Computed values

According to PET-OMAD-S+D3(BJ) (machine-learned potential), trigonal BeZn3Te4 (space group #156) has a mean phonon thermal conductivity κ_ph at a temperature of 300 K of 13.60 W/(m K), a κ_L (⊥ c, 300 K) of 14.79 W/(m K), a lattice thermal conductivity in the c direction at 300 K of 11.20 W/(m K) and a direction-averaged lattice contribution to the thermal conductivity at 300 K with every element isotopically pure of 14.33 W/(m K).

According to PET-OMAD-S (machine-learned potential), MgZnO2 (space group Pmmn) has a mean phonon thermal conductivity κ_ph at a temperature of 300 K of 10.02 W/(m K) and a direction-averaged lattice contribution to the thermal conductivity at 300 K with every element isotopically pure of 10.17 W/(m K).

According to DFT-r2SCAN, cubic Sc4Au4SnGe3 (space group #215) has a mean phonon thermal conductivity κ_ph at a temperature of 300 K of 10.58 W/(m K) and a direction-averaged lattice contribution to the thermal conductivity at 300 K with every element isotopically pure of 10.64 W/(m K).

At the DFT-r2SCAN level, cubic B4As3P (space group #215) shows a mean phonon thermal conductivity κ_ph at a temperature of 300 K of 389.9 W/(m K) and a direction-averaged lattice contribution to the thermal conductivity at 300 K with every element isotopically pure of 412.6 W/(m K).

At the DFT-PBEsol level, trigonal Zn3Cd3SeTe5 (space group #156) (remark: doubtful) shows a mean phonon thermal conductivity κ_ph at a temperature of 300 K of 2.631 W/(m K), a lattice thermal conductivity in the c direction at 300 K of 2.256 W/(m K) and a direction-averaged lattice contribution to the thermal conductivity at 300 K with every element isotopically pure of 2.668 W/(m K).

According to DFT-r2SCAN, orthorhombic Ti3SnO8 (space group #21) has a mean phonon thermal conductivity κ_ph at a temperature of 300 K of 8.069 W/(m K) and a direction-averaged lattice contribution to the thermal conductivity at 300 K with every element isotopically pure of 8.111 W/(m K).

According to DFT-PBEsol, tetragonal LaNbO4 (space group #141) has a mean phonon thermal conductivity κ_ph at a temperature of 300 K of 5.425 W/(m K), a κ_L (⊥ c, 300 K) of 4.875 W/(m K), a lattice thermal conductivity in the c direction at 300 K of 6.524 W/(m K) and a direction-averaged lattice contribution to the thermal conductivity at 300 K with every element isotopically pure of 5.427 W/(m K).

At the PET-OMat-S (machine-learned potential) level, Al4P3As (space group Amm2) (-4.5% biaxial strain in the (010) plane) shows a mean phonon thermal conductivity κ_ph at a temperature of 300 K of 40.10 W/(m K) and a direction-averaged lattice contribution to the thermal conductivity at 300 K with every element isotopically pure of 40.10 W/(m K).

At the PET-MAD-S 1.6 (machine-learned potential) level, calcite-type ZnCO3 (-2% biaxial strain in the (11-20) plane) shows a mean phonon thermal conductivity κ_ph at a temperature of 300 K of 5.738 W/(m K), a κ_L (⊥ c, 300 K) of 5.610 W/(m K), a lattice thermal conductivity in the c direction at 300 K of 5.994 W/(m K) and a direction-averaged lattice contribution to the thermal conductivity at 300 K with every element isotopically pure of 5.829 W/(m K). In experiments on ZnCO3 (R-3c), the thermal conductivity is 3.31 W/(m K) (polycrystal, 99% dense, 308 K, measured on a machined disk) and the thermal conductivity is 3.47 W/(m K) (polycrystal, 308 K, Birch-type apparatus on machined disks).

At the DFT-r2SCAN level, hexagonal LiCaBi (space group #186) shows a mean phonon thermal conductivity κ_ph at a temperature of 300 K of 6.341 W/(m K), a κ_L (⊥ c, 300 K) of 7.056 W/(m K), a lattice thermal conductivity in the c direction at 300 K of 4.912 W/(m K) and a direction-averaged lattice contribution to the thermal conductivity at 300 K with every element isotopically pure of 6.389 W/(m K).

At the PET-OMat-S (machine-learned potential) level, hexagonal Ga2AlN3 (space group #186) shows a mean phonon thermal conductivity κ_ph at a temperature of 300 K of 132.8 W/(m K), a κ_L (⊥ c, 300 K) of 151.3 W/(m K), a lattice thermal conductivity in the c direction at 300 K of 95.80 W/(m K) and a direction-averaged lattice contribution to the thermal conductivity at 300 K with every element isotopically pure of 144.1 W/(m K).

At the PET-OMat-S (machine-learned potential) level, Al3PAs2 (space group Imm2) (+1.5% biaxial strain in the (001) plane) shows a mean phonon thermal conductivity κ_ph at a temperature of 300 K of 42.24 W/(m K) and a direction-averaged lattice contribution to the thermal conductivity at 300 K with every element isotopically pure of 42.24 W/(m K).

According to PET-OMat-S (machine-learned potential), TiSi3C4 (space group Amm2) (-1% biaxial strain in the (001) plane) has a mean phonon thermal conductivity κ_ph at a temperature of 300 K of 107.2 W/(m K) and a direction-averaged lattice contribution to the thermal conductivity at 300 K with every element isotopically pure of 117.8 W/(m K).

According to PET-OMAD-S (machine-learned potential), trigonal PbSi7 (space group #156) (remark: metallic, and in good metals electrons carry most of the heat; the lattice part leaves out scattering by electrons, so may be too high) has a mean phonon thermal conductivity κ_ph at a temperature of 300 K of 15.26 W/(m K), a κ_L (⊥ c, 300 K) of 21.23 W/(m K), a lattice thermal conductivity in the c direction at 300 K of 3.320 W/(m K) and a direction-averaged lattice contribution to the thermal conductivity at 300 K with every element isotopically pure of 15.80 W/(m K).

At the DFT-PBEsol level, c-BAs shows a mean phonon thermal conductivity κ_ph at a temperature of 300 K of 1226 W/(m K) and a direction-averaged lattice contribution to the thermal conductivity at 300 K with every element isotopically pure of 1411 W/(m K). In the lab, it shows a thermal conductivity of 1300 W/(m K) (cubic).

According to DFT-PBEsol, wulfenite (PbMoO4) (space group I41/a) has a mean phonon thermal conductivity κ_ph at a temperature of 300 K of 1.346 W/(m K), a κ_L (⊥ c, 300 K) of 1.410 W/(m K), a lattice thermal conductivity in the c direction at 300 K of 1.218 W/(m K) and a direction-averaged lattice contribution to the thermal conductivity at 300 K with every element isotopically pure of 1.349 W/(m K). Experiment gives it a thermal conductivity of 1.5 W/(m K) (scheelite, single crystal, 298 K) and a thermal conductivity of 1.5 W/(m K) (along c).